Formula	Space group	Case	Functional	Remark	Result	experiment
Pt2CoNi	I-4m2	on the lattice of Fe2CoNi	PBEsol	-	average nearest-neighbor distance ⟨d_NN⟩ 2.452 Å; mean bond length between the Pt site and its 12 nearest neighbours 2.483 Å	-
ZnTlGaO4	R3m	pressure: 3 GPa	PET-MAD-S 1.6 (machine-learned potential)	-	average volume per atom 12.0 A^3/atom	-
zinc aluminum selenide	I-4	-	PET-OMat-S (machine-learned potential)	-	average volume per atom 24.9 A^3/atom	volume 23.58 Å³/atom (diffraction)
ordered Ga0.125Sc0.875N	Pmm2	-	SevenNet-0 (machine-learned potential)	-	minimum optical phonon frequency ω_min at the Γ point (imaginary modes negative) 125.2 cm⁻¹	-
zinc-blende gallium antimonide	F-43m	ε_biax = +3% in the (001) plane	PBEsol	-	ρ 5.416 g/cm3; average nearest-neighbor distance ⟨d_NN⟩ 2.674 Å; minimum first-shell distance around Ga 2.674 Å; distance from gallium to the furthest atom in its first coordination sphere 2.674 Å; out-of-plane strain normal to (001) -2.917 %	unstrained GaSb (sphalerite, F-43m): density 5.619 g/cm³
La2ZnSiO6	P4/mmm	-	PBEsol	-	average volume per atom 11.2 A^3/atom	-
NaLiGa2Se4	C2221	+1% uniaxial strain along [010]	B3LYP	-	calculated lowest direct band-gap energy E_dir 3.178 eV	-
ordered In0.75Al0.25Sb	Pm	-	r2SCAN	-	CBM effective mass 0.03 m_0	-
TiVO4	P21/m	ε_biax = -3% in the (100) plane	MACE-MPA-0 (machine-learned potential)	-	average volume per atom 16.3 A^3/atom	-
Pd2Ag3	P4/mmm	-	LDA	-	density of electronic states g(E) within roughly 0.2 eV on either side of the Fermi level 0.311 states/eV per atom	-
AsI3	-	sheet, +1% biaxial strain in its plane	PBEsol	-	electron affinity (EA) 3.96 eV	-
NiAgCu2	P21/m	-3% biaxial strain in the (010) plane, other dimensions held	r2SCAN	-	density of electronic states g(E) within roughly 0.2 eV on either side of the Fermi level 0.436 states/eV per atom	-
diamond cubic silicon	Fd-3m	-	r2SCAN	-	average volume per atom 20.1 A^3/atom	volume 20.02 Å³/atom (298 K, diffraction)
ordered Mg3Sb1.5As0.5	R-3m	pressure: 3 GPa	HSE06@PBE	-	calculated lowest direct band-gap energy E_dir 0.823 eV	-
WMo3S8	Pmm2	+1% biaxial strain in the (010) plane	PBE+D3(BJ)	-	directional harmonic mean hole mass ⟨1/m_h*⟩⁻¹ 0.645 m_0; strain energy E_s 2.772 meV per atom; average in-plane stress (tensile positive) 2.747 GPa	-
α-iron	-	initial space group Fmmm, No. 69	PBE	-	bulk modulus B_0 192 GPa	bulk modulus 168.3 GPa (bcc)
Ni2HfSnO6	R3	-	PET-OMat-S (machine-learned potential)	-	bulk modulus B_0 160 GPa	-
ilmenite TiFeO3	R-3	ε_biax = +2.4% in the (0001) plane	r2SCAN	-	magnetic moment 0.80 μB per atom	-
CoNiO4	-	ultrathin sheet, uniaxial strain ε_xx = -1%, x ∥ shortest lattice vector	PBEsol	-	work function 7.62 eV	-
MgCd2ZnO4	Cm	pressure: 15 GPa	HSE06@PBE	-	calculated VBM–CBM gap 1.63 eV	-
Y2Sc2InN5	R3m	-2.25% [0001] uniaxial strain	PBEsol	-	average volume per atom 12.5 A^3/atom	-
CuAu-ordered Al0.5Ga0.5As	-	-	PET-OMAD-S (machine-learned potential)	-	average volume per atom 22.8 A^3/atom	-
Co7Zn3Ga4	R3	-	PBE	-	largest on-site spin moment 1.120 Bohr magnetons	-
Na4AuCuP2	C2/m	-	PBE	-	average volume per atom 20.8 A^3/atom	-
Ag	R-3m	at 4 GPa	MS2	-	calculated VBM–CBM gap 0.00 eV	Ag (Fm-3m) at ambient pressure: band gap 0 eV (a metal, no gap)
Bi5SbSeTe8	-	ultrathin sheet	r2SCAN	-	electron affinity (EA) 4.48 eV	-
Ag2InSn	P3m1	-	optB88-vdW	doubtful	density of electronic states g(E) within roughly 0.2 eV on either side of the Fermi level 0.366 states/eV per atom	-
cubic titanium carbide	-	(001) in-plane biaxial strain of +1.5%, no out-of-plane cell relaxation	PET-OMat-S (machine-learned potential)	without LO-TO splitting	highest Γ-point phonon frequency 458 cm⁻¹	-
MnCoNi6	Pmm2	+1% [010] uniaxial strain	MACE-MPA-0 (machine-learned potential)	-	average volume per atom 11.2 A^3/atom	-
wurtzite mercury telluride	-	-	PET-MAD-S 1.6 (machine-learned potential)	-	modulus of rigidity (Hill average) 13.92 GPa; Young's modulus (Voigt–Reuss–Hill average) 37.35 GPa; C11 59.25 GPa; C12 33.30 GPa; C13 23.88 GPa; C33 73.22 GPa	HgTe (F-43m): shear modulus 14.7 GPa, Young's modulus 39.4 GPa (290 K, Hill average from single-crystal stiffnesses)
W5Mo2	Fmmm	ε_biax = +2.25% in the (100) plane	EAM (force field)	-	average volume per atom 16.3 A^3/atom	-
CuZnSn4O10	Amm2	-	revTPSS	-	magnetic moment 0.06 μB per atom	-